Calculated properties

revPBE+D3 run on Ba3Bi2TeO9 (P-3c1) finished: cell parameter a = 6.233 angstrom, cell length c = 14.832 angstrom [expt.: a = 6.183, c = 14.864 Å (diffraction)]
BLYP run on C-type lanthanum(III) oxide finished: cell parameter a = 11.540 angstrom [expt.: a = 11.286 Å (cubic, powder, 298 K, minority phase in V-Fe-Ti-Cr-La alloy, 2 at% La, XRD Rietveld refinement)]
DFT-LDA run on B19 PtMo finished: cell parameter a = 4.429 angstrom, length of lattice vector b = 2.703 angstrom, cell length c = 4.885 angstrom [expt.: a = 4.475, b = 2.729, c = 4.914 Å (on the paper's own axes)]
HSE06 hybrid DFT run on CdSb (Pbca) finished: cell parameter a = 6.523 angstrom, length of lattice vector b = 8.337 angstrom, cell length c = 8.647 angstrom [expt.: a = 6.47 Å (300 K, on the paper's own axes)]
PBE0 run on HgCl (I4/mmm) finished: cell parameter a = 4.701 angstrom, cell length c = 11.026 angstrom [expt.: a = 4.46, c = 10.91 Å (HgCl type)]
optB86b-vdW run on orthorhombic calcium tin oxide finished: cell parameter a = 5.714 angstrom, length of lattice vector b = 7.920 angstrom, cell length c = 5.526 angstrom [expt.: a = 3.93 Å (E2_1 (perovskite type), on the paper's own axes)]
rev-vdW-DF2 run on AgGaTe2 (I-42d) finished: cell parameter a = 6.370 angstrom, cell length c = 12.196 angstrom [expt.: a = 6.301, c = 11.96 Å (chalcopyrite, 298 K)]
AM05 run on C14 Cr2Ti finished: cell parameter a = 4.820 angstrom, cell length c = 7.738 angstrom [expt.: a = 4.921, c = 7.984 Å (MgZn2 type, high-temperature modification)]
B3LYP run on AuCl3 (P21/c) (remark: it relaxed far from the starting structure) finished: cell parameter a = 11.223 angstrom, length of lattice vector b = 12.512 angstrom, cell length c = 7.190 angstrom, crystallographic angle β = 114.03 deg [expt.: a = 6.57, b = 11.04, c = 6.44 Å (X-ray cell quoted from Acta Cryst. 11, on the paper's own axes)]
r2SCAN+D3 run on hexagonal Au2Nb (P6/mmm) finished: cell parameter a = 4.637 angstrom, cell length c = 2.729 angstrom [expt.: a = 4.63, c = 2.73 Å (diffraction)]
optB88-vdW run on GdB6 (Pm-3m) finished: cell parameter a = 4.111 angstrom [expt.: a = 4.106 Å (CaB6 type)]
revPBE run on elpasolite cesium sodium iron chloride finished: cell parameter a = 10.798 angstrom [expt.: a = 10.278 Å (30 K, neutron powder diffraction)]